monoclinic Be2Cd4ZnHgSe8 (space group #8) by PET-OMAD-S (machine-learned potential) → B0 55 GPa
monoclinic NbWS2Se2 (space group #8), 2D sheet, 1 layer by r2SCAN+D3(BJ)-ATM → DOS within ~0.2 eV of EF 0.493 states/eV per atom
monoclinic Hf2ZrTiN4 (space group #12), (010) surface, 7.9 Å film by GGA-PBEsol → surface energy σ 2.97 J m⁻²
1T-rhodium ditelluride by r2SCAN meta-GGA → ΔHf -0.43 eV per atom
alpha-quartz germanium dioxide (space group #154), (0001) surface, 9.6 Å film by GGA-PBEsol → VBM depth below vacuum 8.28 eV
orthorhombic Hf2TiNb2C2N3 (space group #44) by PET-OMat-S (machine-learned potential) → average volume per atom 11.3 Å³ per atom
B2 AuZn (space group Pm-3m), (110) surface, 9.0 Å film by r2SCAN meta-GGA → DOS within ~0.2 eV of EF 0.236 states/eV per atom
tetragonal cupric oxide (space group #131), (101) surface, 10.1 Å film by PBEsol+D3(BJ) (remark: doubtful: it includes the strain energy of another functional's geometry) → surface energy σ 1.14 J m⁻²
trigonal In2GaP3 (space group #156), neutral interstitial P, 24-atom cell, from the pure elements by r2SCAN+D3(BJ)-ATM (remark: doubtful: it includes the strain energy of another functional's geometry) → formation energy E_f 2.93 eV
fcc nickel, substitutional Au dopant, 1 in 27 by DFT-LDA → a-axis lattice constant 3.455 angstrom, ⟨dNN⟩ (dopant site, 12-fold coordination) 2.497 angstrom, change in average atomic volume 2.642 %
trigonal CaPbMg4S6O24 (space group #147) by LAK (remark: doubtful: it includes the strain energy of another functional's geometry) → CaMg2S3O12–PbMg2S3O12 mixing energy (P63/m endmembers as reference) -3.607 meV per atom
monoclinic Al3B5N8 (space group #8), neutral B monovacancy (site 4 of 5), 32-atom cell by GGA-PBEsol → total magnetization of the cell 1.063 μ_B, maximum local spin moment 0.190 μ_B
t-zirconia, (100) surface, 5.4 Å film by GGA-PBE (remark: doubtful: it includes the strain energy of another functional's geometry) → surface energy σ 1.53 J m⁻² [experiment: ZrO2 (tetragonal, P42/nmc): mean surface energy = 0.9 J/m² (powder, nanostructure, surface enthalpy, nanocrystalline, area from XRD crystallite size, oxide melt solution calorimetry)]
rhombohedral Al4As2SbP (space group #160), neutral As monovacancy (site 1 of 2), 32-atom cell, from the pure elements by r2SCAN meta-GGA (remark: doubtful: it includes the strain energy of another functional's geometry) → formation energy E_f 4.32 eV
A15 Zr3Sn (space group Pm-3n) by r2SCAN meta-GGA → DOS within ~0.4 eV of EF 1.229 states/eV per atom
orthorhombic Nb3CN2 (space group #71) by GGA-PBE → average volume per atom 11.0 Å³ per atom
MgO (space group Fm-3m), (001) surface, 12.7 Å film by rigid-ion Morse (force field) → surface energy σ 1.11 J m⁻² [experiment: surface energy = 1.2 J/m² ((001) face, extrapolated to 0 K, cleavage or contact angle)]
hexagonal Nb3Te4 (space group #176), (0001) surface, 5.5 Å film by GGA-PBE → surface energy σ 0.69 J m⁻²
β-cristobalite silica (space group #122), F substitutional on O, 1 in 16 by r2SCAN meta-GGA → total magnetization of the cell 1 μ_B, maximum local spin moment 0.160 μ_B
hexagonal Al2GaB3N3P3 (space group #189), Si substitutional on Al, 1 in 6 by vdW-DF-cx (remark: doubtful: it includes the strain energy of another functional's geometry) → ΔE_sub -0.03 eV
monoclinic Pb2SnSiCl12 (space group #5) by optB86b-vdW (remark: doubtful: it includes the strain energy of another functional's geometry) → ΔHf -1.20 eV per atom
trigonal In2GaSb3 (space group #156), (11-20) surface, 6.8 Å film by GGA-PBEsol → average nearest-neighbor distance 2.738 angstrom, vertical distance between the film's topmost and bottommost nuclei 5.208 angstrom, minimum nearest-neighbour distance 2.631 angstrom
orthorhombic Cd2Zn3Se4Te (space group #44), (100) surface, 4.2 Å film by GGA-PBE → calculated band gap 1.96 eV
WMoS4 (space group Pm), sheet, 1 layer by PBE+D3(BJ) → cleaving energy 0.54 J m⁻²
α-cadmium sulfate, (100) surface, 9.9 Å film by HSE06@PBE → VBM depth below vacuum 9.00 eV
cubic SrPb3 (space group #221) by GGA-PBE → average volume per atom 32.3 Å³ per atom [experiment: SrPb3 (P4/mmm): volume = 30.84 Å³/atom (diffraction)]
trigonal HfPt2S6 (space group #162), 2D sheet, 2 layers by SCAN → electron band mass 0.93 m0
monoclinic SiGe7 (space group #8), neutral antisite Ge on the Si sublattice, 32-atom cell by GFN1-xTB (tight binding) → DOS within ~0.4 eV of EF 0.087 states/eV per atom
CdSiAs2, (11-20) film, about 8 Å thick (on the ordered crystal's own axes) by PW91 → VBM depth below vacuum 4.81 eV
MnP-type chromium phosphide by PET-OMat-S (machine-learned potential) → average volume per atom 12.2 Å³ per atom [experiment: volume = 12.47 Å³/atom (diffraction)]
rock-salt magnesium selenide, (110) surface, 9.7 Å film by PBEsol+D3 → VBM depth below vacuum 4.73 eV
rock-salt YAs (space group Fm-3m), (001) surface, 23.0 Å film by r2SCAN+rVV10 → electron work function 4.10 eV